HfZrV2S8 (P2/m) (+4.5% shear strain between [010] and [100]) was studied in TPSS, where its net magnetic moment equals 0.17 μB/atom.
Within PBEsol, WNbAl10 (P312) (uniaxially strained by -2% along [0001]) is found to have a volume of 15.4 Å³/atom.
scheelite-type potassium pertechnetate (I4_1/a) (under 6 GPa pressure) was studied in PBE, where its lattice constant a equals 5.449 Å, its lattice constant c equals 12.23 Å, its density equals 3.677 g/cm³, its mean distance to the nearest neighbour equals 1.876 Å, its shortest distance from K to its first shell of neighbours equals 2.655 Å and its longest distance from K to its first shell of neighbours equals 2.699 Å. Experiment gives KTcO4 (I41/a) at ambient pressure a = 5.647, c = 12.91 Å.
rock-salt PbTe (Fm-3m) (+2% uniaxial strain along [001]) was studied in PBE (remark: without LO-TO splitting), where its highest zone-center phonon frequency equals 26 cm-1. When unstrained PbTe (rock salt, Fm-3m) is measured, the highest zone-centre phonon is 18 cm⁻¹ (5 K, optical spectroscopy).